First-principles data

We ran PET-OMat-S (machine-learned potential) on hexagonal TaC [P6₃/mmc, hexagonal] and found that its B_0 is 241 GPa. In the lab, TaC (Fm-3m) shows a bulk modulus of 344 GPa (room-temperature experiment of Brown et al. 1966).
When orthorhombic Nb₂AsP [Imm2, orthorhombic] is calculated with PET-MAD-S 1.6 (machine-learned potential) (remark: without LO-TO splitting), the highest phonon wavenumber at q = 0 (without LO–TO splitting) is 346 1/cm.
We ran r2SCAN+rVV10 on full-Heusler TaRu₂Al (lattice fixed to that of MoRu₂Al) and found that its mean density of states in a window of roughly ±0.2 eV centred on E_F is 0.019 states/eV per atom, its G_VRH is 166.5 GPa, its isotropic Young's modulus in the Voigt–Reuss–Hill (VRH) scheme is 423.0 GPa, its elastic tensor component C11 is 536.3 GPa, its elastic tensor component C12 is 192.4 GPa and its elastic tensor component C44 is 163.0 GPa.
When a two-dimensional crystal of Ti₃SnSe₈ (isotropic in-plane strain of +2%) is calculated with GGA-PBE, the ΔE vs. the undeformed cell is 6.389 meV atom⁻¹ and the mean normal membrane stress (tension positive) is 1.319 N/m.
We ran r2SCAN+SOC on orthorhombic Ta₃Mo₂C₅ [Immm, orthorhombic] (remark: doubtful: it includes the strain energy of another functional's geometry) and found that its heat of formation is -0.40 eV per atom.
When monoclinic AuSbSe₂ [C2/m, monoclinic] is calculated with MACE-MPA-0 (machine-learned potential) (remark: doubtful: it relaxed to a cell whose proportions differ from the given one's by over 8%), the softest optical mode frequency at q = 0 (negative if unstable) is 10.43 1/cm.
When tetragonal KEuFe₄As₄ [P4/mmm, tetragonal] is calculated with PBE+U, the volume per atom is 19.6 Å3/atom.
We ran GGA-PBE on tetragonal CdHgTe₂ [P-4m2, tetragonal] (remark: doubtful: so small a gap may close between the k-points) and found that its calculated band gap is 0.08 eV.
When cubic TlI [F-43m, cubic] is calculated with GGA-PBE, the static k value is 6.5. As measured, TlI (orthorhombic, Cmcm) has a static permittivity of 20.7 (293 K, at 10 kHz).
When double perovskite Rb₂AgSbCl₆ (lattice fixed to that of Cs₂AgSbCl₆) is calculated with GGA-PBEsol (remark: without LO-TO splitting), the highest phonon wavenumber at q = 0 (without LO–TO splitting) is 270 1/cm.
We ran B3PW91 on monoclinic Sn₂S₃Te [C2, monoclinic] and found that its calculated band gap is 2.71 eV.
We ran LAK on orthorhombic Cu₂NiSn [Cmcm, orthorhombic] (under biaxial strain of +1% in the (001) plane) and found that its calculated band gap is 0.00 eV.